DFT results

We ran r²SCAN on the erbium rhodium silicide ErRh3Si2 (space group P6/mmm) and found that its volume is 16 Å³/atom.
We ran r²SCAN+rVV10 on Cs3Nd2HoTe6 (space group C2/m) and found that its volume is 40 Å³/atom.
We ran r²SCAN+U+rVV10 on Cs2TlVBr6 (space group Fm-3m) and found that its volume is 36 Å³/atom.
We ran r²SCAN+rVV10 on Ce3Na3GeS8 (space group R-3m) and found that its volume is 24 Å³/atom.
When the strontium calcium tin selenide SrCa2SnSe4 (space group P2/m) is calculated with r²SCAN+rVV10, the volume is 27 Å³/atom.
We ran r²SCAN on HfTi2Nb (space group P4/mmm) and found that its volume is 19 Å³/atom.
When Rb2BiMoO8P (space group Ibca) is calculated with r²SCAN, the volume is 18 Å³/atom.
When the calcium rhodium phosphide CaRh6P4 (space group P-6m2) is calculated with r²SCAN, the volume is 14 Å³/atom.
In the lab, PtB (P63/mmc) shows a volume of 9.91 Å³/atom (diffraction). We ran r²SCAN on platinum monoboride (space group P-3m1) and found that its volume is 12 Å³/atom.
When C19H12O2S2 (space group C2/c) is calculated with r²SCAN+rVV10, the volume is 10 Å³/atom.
When intermetallic La3Ru2Zn9 (space group Immm) is calculated with r²SCAN, the volume is 19 Å³/atom.
When vanadium(IV) sulfide (space group C2/m) is calculated with r²SCAN+rVV10, the volume is 18 Å³/atom.
When Ni3Mn2CrP6O24 (space group P1) is calculated with r²SCAN+U, the volume is 12 Å³/atom.
We ran r²SCAN on the barium erbium fluoride BaErF5 (space group C2/c) and found that its volume is 15 Å³/atom.
We ran r²SCAN on intermetallic Zr2Ir3Ga9 (space group Cmcm) and found that its volume is 16 Å³/atom.
We ran r²SCAN+U on Co2Fe3NbP6O24 (space group R3) and found that its volume is 12 Å³/atom.
We ran r²SCAN on the niobium cobalt iridium germanide Nb2CoIrGe2 (space group Pm) and found that its volume is 17 Å³/atom.
When C11H14N2O3Pt (space group P-1) is calculated with r²SCAN+rVV10, the volume is 9 Å³/atom.
In the lab, MoSbOF9 (P21/c) shows a volume of 15.52 Å³/atom (diffraction). When MoSbOF9 (space group P2_1/c) is calculated with r²SCAN+rVV10, the volume is 14 Å³/atom.
When the silver bismuth ruthenium oxide AgBi2RuO8 (space group Cmmm) is calculated with r²SCAN, the volume is 13 Å³/atom.
When Yb(IO3)3 (space group P21/c) is calculated with r²SCAN, the volume is 15 Å³/atom.
When intermetallic Y2Ag4Al3 (space group Fmmm) is calculated with r²SCAN, the volume is 19 Å³/atom.
We ran r²SCAN on AgAsOS (space group P21) and found that its volume is 21 Å³/atom.
When the rhodium vanadium selenide RhV2Se4 (space group C2/m) is calculated with r²SCAN, the volume is 19 Å³/atom.